Computed values

Compound; Symmetry; experiment; Theory; Result
Sc2N; R-3m; -; phonons alone in r2SCAN, at 300 K; "electron λ_mfp (300 K, r2SCAN, any SOC correction applied) 4.5 nm; phonon-limited electrical resistivity at 300 K (r2SCAN, including any spin-orbit correction) 32.04 μΩ-cm"
tetragonal Mg2NiIn8; P4/mmm; -; phonons alone in r2SCAN, at 300 K; "electron λ_mfp (300 K, r2SCAN, any SOC correction applied) 7.2 nm; electron-phonon resistivity ρe-ph at T = 300 K 16.61 μΩ-cm"
orthorhombic ScNiB2; Pnma; -; phonons alone in r2SCAN, at 300 K; "electron λ_mfp (300 K, r2SCAN, any SOC correction applied) 8.3 nm; electron-phonon resistivity ρe-ph at T = 300 K 22.22 μΩ-cm"
V6Mo; R-3; -; phonons alone in r2SCAN, at 300 K; "electron λ_mfp (300 K, r2SCAN, any SOC correction applied) 2.2 nm; phonon-limited electrical resistivity at 300 K (r2SCAN, including any spin-orbit correction) 31.97 μΩ-cm"
In11S16; P-4m2; -; phonons alone in r2SCAN, at 300 K; "electron λ_mfp (300 K, r2SCAN, any SOC correction applied) 4.3 nm; phonon-limited electrical resistivity at 300 K (r2SCAN, including any spin-orbit correction) 170.60 μΩ-cm"
rhombohedral ScGa2Te4; R-3m; -; the Boltzmann equation for a metal (on r2SCAN's electron-phonon coupling, with PBEsol's spin-orbit correction); "electron λ_mfp (300 K, r2SCAN, any SOC correction applied) 2.7 nm; phonon-limited electrical resistivity at 300 K (r2SCAN, including any spin-orbit correction) 134.86 μΩ-cm; r2SCAN resistivity of a square wire of width 8 nm at 300 K, including any spin-orbit correction 164.6 μΩ-cm; τ_Drude (300 K, r2SCAN, SOC-corrected where applicable) 5.8 fs; ρ_max/ρ_min over directions (r2SCAN, SOC-corrected where applicable) 1.33; phonon-limited resistivity at 300 K along the most conductive direction (r2SCAN, with any spin-orbit correction) 123.61 μΩ-cm"
Ti2ReTc; Fm-3m; -; the Boltzmann equation for a metal (on r2SCAN's electron-phonon coupling, with PBEsol's spin-orbit correction); "electron λ_mfp (300 K, r2SCAN, any SOC correction applied) 8.9 nm; phonon-limited electrical resistivity at 300 K (r2SCAN, including any spin-orbit correction) 7.70 μΩ-cm; r2SCAN resistivity of a square wire of width 8 nm at 300 K, including any spin-orbit correction 16.0 μΩ-cm; τ_Drude (300 K, r2SCAN, SOC-corrected where applicable) 11.7 fs; ρ_max/ρ_min over directions (r2SCAN, SOC-corrected where applicable) 1.00; phonon-limited resistivity at 300 K along the most conductive direction (r2SCAN, with any spin-orbit correction) 7.70 μΩ-cm"
tetragonal Ti6C2O; P4_2/mnm; -; phonons alone in r2SCAN, at 300 K; "electron λ_mfp (300 K, r2SCAN, any SOC correction applied) 4.2 nm; phonon-limited electrical resistivity at 300 K (r2SCAN, including any spin-orbit correction) 39.50 μΩ-cm"
monoclinic Hf2Ti3C4; C2/m; -; the Boltzmann equation for a metal (on r2SCAN's electron-phonon coupling, with PBEsol's spin-orbit correction); "electron λ_mfp (300 K, r2SCAN, any SOC correction applied) 11.6 nm; electron-phonon resistivity ρe-ph at T = 300 K 18.61 μΩ-cm; r2SCAN resistivity of a square wire of width 8 nm at 300 K, including any spin-orbit correction 31.6 μΩ-cm; τ_Drude (300 K, r2SCAN, SOC-corrected where applicable) 21.5 fs; ρ_max/ρ_min over directions (r2SCAN, SOC-corrected where applicable) 2.45; phonon-limited resistivity at 300 K along the most conductive direction (r2SCAN, with any spin-orbit correction) 14.01 μΩ-cm"
omega-WB2; -; resistivity 23.49 μΩ cm (polycrystal, 295 K, four-point probe); the Boltzmann equation for a metal (on r2SCAN's electron-phonon coupling, with PBEsol's spin-orbit correction); "electron λ_mfp (300 K, r2SCAN, any SOC correction applied) 9.8 nm; electron-phonon resistivity ρe-ph at T = 300 K 12.45 μΩ-cm; τ_Drude (300 K, r2SCAN, SOC-corrected where applicable) 12.9 fs; ρ_max/ρ_min over directions (r2SCAN, SOC-corrected where applicable) 1.89; phonon-limited resistivity at 300 K along the most conductive direction (r2SCAN, with any spin-orbit correction) 8.54 μΩ-cm"
orthorhombic MgTi3N4; Cmmm; -; phonons alone in r2SCAN, at 300 K; "electron λ_mfp (300 K, r2SCAN, any SOC correction applied) 3.9 nm; electron-phonon resistivity ρe-ph at T = 300 K 29.32 μΩ-cm"
Sc5Se5S2; C2/m; -; phonons alone in r2SCAN, at 300 K; "electron λ_mfp (300 K, r2SCAN, any SOC correction applied) 6.1 nm; electron-phonon resistivity ρe-ph at T = 300 K 98.22 μΩ-cm"
orthorhombic Sr3Ni6Si2P4; Immm; -; phonons alone in r2SCAN, at 300 K; "electron λ_mfp (300 K, r2SCAN, any SOC correction applied) 3.5 nm; electron-phonon resistivity ρe-ph at T = 300 K 48.99 μΩ-cm"
WMoC2; Pmm2; -; the Boltzmann equation for a metal (on r2SCAN's electron-phonon coupling, with PBEsol's spin-orbit correction); "electron λ_mfp (300 K, r2SCAN, any SOC correction applied) 21.4 nm; electron-phonon resistivity ρe-ph at T = 300 K 11.64 μΩ-cm; r2SCAN resistivity of a square wire of width 8 nm at 300 K, including any spin-orbit correction 31.4 μΩ-cm; τ_Drude (300 K, r2SCAN, SOC-corrected where applicable) 34.4 fs; ρ_max/ρ_min over directions (r2SCAN, SOC-corrected where applicable) 1.16; phonon-limited resistivity at 300 K along the most conductive direction (r2SCAN, with any spin-orbit correction) 10.95 μΩ-cm"
TaNb12Al3; Pmmm; -; the Boltzmann equation for a metal (on r2SCAN's electron-phonon coupling, with PBEsol's spin-orbit correction); "electron λ_mfp (300 K, r2SCAN, any SOC correction applied) 1.0 nm; electron-phonon resistivity ρe-ph at T = 300 K 173.40 μΩ-cm; r2SCAN resistivity of a square wire of width 8 nm at 300 K, including any spin-orbit correction 170.6 μΩ-cm; τ_Drude (300 K, r2SCAN, SOC-corrected where applicable) 3.4 fs; ρ_max/ρ_min over directions (r2SCAN, SOC-corrected where applicable) 1.16; phonon-limited resistivity at 300 K along the most conductive direction (r2SCAN, with any spin-orbit correction) 160.56 μΩ-cm"
monoclinic Li5Cd7; C2/m; -; phonons alone in r2SCAN, at 300 K; "electron λ_mfp (300 K, r2SCAN, any SOC correction applied) 12.2 nm; phonon-limited electrical resistivity at 300 K (r2SCAN, including any spin-orbit correction) 13.54 μΩ-cm"
monoclinic Ta2MoS6; Cm; -; the Boltzmann equation for a metal (on r2SCAN's electron-phonon coupling, with PBEsol's spin-orbit correction); "electron λ_mfp (300 K, r2SCAN, any SOC correction applied) 1.3 nm; phonon-limited electrical resistivity at 300 K (r2SCAN, including any spin-orbit correction) 199.73 μΩ-cm; r2SCAN resistivity of a square wire of width 8 nm at 300 K, including any spin-orbit correction 146.0 μΩ-cm; τ_Drude (300 K, r2SCAN, SOC-corrected where applicable) 3.5 fs; resistivity anisotropy ρ_max/ρ_min 123.44; smallest principal value of the phonon-limited resistivity tensor at 300 K 132.33 μΩ-cm"
rhombohedral ScTaC2; R-3m; -; the Boltzmann equation for a metal (on r2SCAN's electron-phonon coupling, with PBEsol's spin-orbit correction); "electron λ_mfp (300 K, r2SCAN, any SOC correction applied) 14.2 nm; phonon-limited electrical resistivity at 300 K (r2SCAN, including any spin-orbit correction) 21.08 μΩ-cm; r2SCAN resistivity of a square wire of width 8 nm at 300 K, including any spin-orbit correction 55.0 μΩ-cm; τ_Drude (300 K, r2SCAN, SOC-corrected where applicable) 18.5 fs; ρ_max/ρ_min over directions (r2SCAN, SOC-corrected where applicable) 1.03; phonon-limited resistivity at 300 K along the most conductive direction (r2SCAN, with any spin-orbit correction) 20.85 μΩ-cm"
orthorhombic LuAlSi; Cmcm; -; the Boltzmann equation for a metal (on r2SCAN's electron-phonon coupling, with PBEsol's spin-orbit correction); "electron λ_mfp (300 K, r2SCAN, any SOC correction applied) 14.1 nm; phonon-limited electrical resistivity at 300 K (r2SCAN, including any spin-orbit correction) 14.83 μΩ-cm; r2SCAN resistivity of a square wire of width 8 nm at 300 K, including any spin-orbit correction 23.8 μΩ-cm; electron momentum relaxation time at 300 K (Drude model) 16.4 fs; ρ_max/ρ_min over directions (r2SCAN, SOC-corrected where applicable) 2.47; phonon-limited resistivity at 300 K along the most conductive direction (r2SCAN, with any spin-orbit correction) 10.77 μΩ-cm"
LaCu2Ge2; I4/mmm; -; phonons alone in r2SCAN, at 300 K; "electron λ_mfp (300 K, r2SCAN, any SOC correction applied) 11.3 nm; phonon-limited electrical resistivity at 300 K (r2SCAN, including any spin-orbit correction) 14.86 μΩ-cm"
rhombohedral Sc2SnTe; R-3m; -; the Boltzmann equation for a metal (on r2SCAN's electron-phonon coupling, with PBEsol's spin-orbit correction); "electron λ_mfp (300 K, r2SCAN, any SOC correction applied) 19.3 nm; phonon-limited electrical resistivity at 300 K (r2SCAN, including any spin-orbit correction) 25.35 μΩ-cm; r2SCAN resistivity of a square wire of width 8 nm at 300 K, including any spin-orbit correction 83.4 μΩ-cm; electron momentum relaxation time at 300 K (Drude model) 33.4 fs; ρ_max/ρ_min over directions (r2SCAN, SOC-corrected where applicable) 1.04; phonon-limited resistivity at 300 K along the most conductive direction (r2SCAN, with any spin-orbit correction) 25.00 μΩ-cm"
orthorhombic PtBe2; Fddd; -; the Boltzmann equation for a metal (on r2SCAN's electron-phonon coupling, with PBEsol's spin-orbit correction); "electron λ_mfp (300 K, r2SCAN, any SOC correction applied) 15.8 nm; electron-phonon resistivity ρe-ph at T = 300 K 19.64 μΩ-cm; r2SCAN resistivity of a square wire of width 8 nm at 300 K, including any spin-orbit correction 39.3 μΩ-cm; τ_Drude (300 K, r2SCAN, SOC-corrected where applicable) 21.9 fs; ρ_max/ρ_min over directions (r2SCAN, SOC-corrected where applicable) 1.62; phonon-limited resistivity at 300 K along the most conductive direction (r2SCAN, with any spin-orbit correction) 17.02 μΩ-cm"
tetragonal Dy5As4S; I4/m; -; phonons alone in r2SCAN, at 300 K; "electron λ_mfp (300 K, r2SCAN, any SOC correction applied) 16.7 nm; phonon-limited electrical resistivity at 300 K (r2SCAN, including any spin-orbit correction) 18.71 μΩ-cm"
monoclinic TiTe3; P2_1/m; -; the Boltzmann equation for a metal (on r2SCAN's electron-phonon coupling, with PBEsol's spin-orbit correction); "electron λ_mfp (300 K, r2SCAN, any SOC correction applied) 3.2 nm; phonon-limited electrical resistivity at 300 K (r2SCAN, including any spin-orbit correction) 104.11 μΩ-cm; r2SCAN resistivity of a square wire of width 8 nm at 300 K, including any spin-orbit correction 52.3 μΩ-cm; τ_Drude (300 K, r2SCAN, SOC-corrected where applicable) 5.1 fs; resistivity anisotropy ρ_max/ρ_min 62.60; smallest principal value of the phonon-limited resistivity tensor at 300 K 47.91 μΩ-cm"
orthorhombic Ca2AgSi3; Fmmm; -; phonons alone in r2SCAN, at 300 K; "electron λ_mfp (300 K, r2SCAN, any SOC correction applied) 14.8 nm; electron-phonon resistivity ρe-ph at T = 300 K 46.50 μΩ-cm"
orthorhombic Pd4SnSb3; Imm2; -; the Boltzmann equation for a metal (on r2SCAN's electron-phonon coupling, with PBEsol's spin-orbit correction); "electron λ_mfp (300 K, r2SCAN, any SOC correction applied) 7.5 nm; phonon-limited electrical resistivity at 300 K (r2SCAN, including any spin-orbit correction) 18.83 μΩ-cm; r2SCAN resistivity of a square wire of width 8 nm at 300 K, including any spin-orbit correction 32.0 μΩ-cm; τ_Drude (300 K, r2SCAN, SOC-corrected where applicable) 8.0 fs; resistivity anisotropy ρ_max/ρ_min 1.36; smallest principal value of the phonon-limited resistivity tensor at 300 K 16.91 μΩ-cm"
orthorhombic Y5In2O2; Imma; -; phonons alone in r2SCAN, at 300 K; "electron λ_mfp (300 K, r2SCAN, any SOC correction applied) 3.7 nm; electron-phonon resistivity ρe-ph at T = 300 K 110.86 μΩ-cm"
rhombohedral Cu5Ge; R32; -; phonons alone in r2SCAN, at 300 K; "electron λ_mfp (300 K, r2SCAN, any SOC correction applied) 12.9 nm; phonon-limited electrical resistivity at 300 K (r2SCAN, including any spin-orbit correction) 9.06 μΩ-cm"
cubic TmP; Fm-3m; -; phonons alone in r2SCAN, at 300 K; "electron λ_mfp (300 K, r2SCAN, any SOC correction applied) 29.5 nm; electron-phonon resistivity ρe-ph at T = 300 K 28.12 μΩ-cm"
rhombohedral Hf4C3N; R-3m; -; the Boltzmann equation for a metal (on r2SCAN's electron-phonon coupling, with PBEsol's spin-orbit correction); "electron λ_mfp (300 K, r2SCAN, any SOC correction applied) 16.1 nm; electron-phonon resistivity ρe-ph at T = 300 K 13.48 μΩ-cm; r2SCAN resistivity of a square wire of width 8 nm at 300 K, including any spin-orbit correction 32.5 μΩ-cm; τ_Drude (300 K, r2SCAN, SOC-corrected where applicable) 16.7 fs; ρ_max/ρ_min over directions (r2SCAN, SOC-corrected where applicable) 1.92; phonon-limited resistivity at 300 K along the most conductive direction (r2SCAN, with any spin-orbit correction) 11.33 μΩ-cm"
Ti6C3O2; C2/m; -; phonons alone in r2SCAN, at 300 K; "electron λ_mfp (300 K, r2SCAN, any SOC correction applied) 8.1 nm; electron-phonon resistivity ρe-ph at T = 300 K 29.14 μΩ-cm"
tetragonal SrCu2Si2; I4/mmm; -; phonons alone in r2SCAN, at 300 K; "electron λ_mfp (300 K, r2SCAN, any SOC correction applied) 12.7 nm; electron-phonon resistivity ρe-ph at T = 300 K 10.07 μΩ-cm"